Simulation summary

| Compound | Symmetry | Case | experiment | Theory | Atomic volume [Å³ per atom] |
|---|---|---|---|---|---|
| HgBi$_2$ intermetallic | P6/mmm, No. 191 | - | - | PET-OMAD-S (machine-learned potential) | 28.8 |
| ordered AlP$_{0.25}$As$_{0.5}$Sb$_{0.25}$ | Pmm2, No. 25 | -0.5% strain applied along the [001] axis | - | GFN1-xTB (tight binding) | 22.3 |
| ordered MoSSe$_{0.5}$Te$_{0.5}$ | P3m1, No. 156 | -3% equibiaxial strain in (0001) | - | PBE+D3(BJ) | 18.4 |
| AgNiTaO$_4$ (silver nickel tantalum oxide) | P4$_3$22, No. 95 | - | - | PBE+U | 12.7 |
| Ta$_2$NbWS$_8$ (tantalum niobium tungsten sulfide) | P2/m, No. 10 | - | - | PET-MAD-S 1.6 (machine-learned potential) | 19.0 |
| hexagonal sodium antimonide | P6$_3$/mmc, No. 194 | - | volume 29.48 Å³/atom (diffraction) | PBE | 29.9 |
| SnCdSe$_2$ (tin cadmium selenide) | R$\bar{3}$m, No. 166 | - | - | PBEsol | 24.4 |
| cinnabar-phase cadmium telluride | - | +3% equibiaxial strain in (10$\bar{1}$0) | unstrained CdTe (F-43m): volume 34.01 Å³/atom (diffraction) | PBE | 32.9 |